{"compound": "Au2O8Sr5", "space_group": "I4/mmm, no. 139", "method": "r2SCAN meta-GGA", "enthalpy of formation [eV atom⁻¹]": -2.2}
{"compound": "MoO3Y", "space_group": "Pnma, no. 62", "method": "r²SCAN+U+rVV10", "effective hole mass mh* along the direction of smallest mass [m₀]": 3.29, "mh* along the heaviest direction [m₀]": 5.14, "magnitude of the exchange splitting of the valence band edge [eV]": 0.00, "vertical energy spacing from the valence band edge to the next band below [eV]": 0.15}
{"compound": "PdSSn", "space_group": "P213, no. 198", "method": "r²SCAN+rVV10", "enthalpy of formation [eV atom⁻¹]": -0.6}
{"compound": "O6V2W", "space_group": "P42/mnm, no. 136", "method": "r²SCAN+U", "atomic volume [Å³ per atom]": 11, "observed": "volume 10.55 Å³/atom (diffraction)"}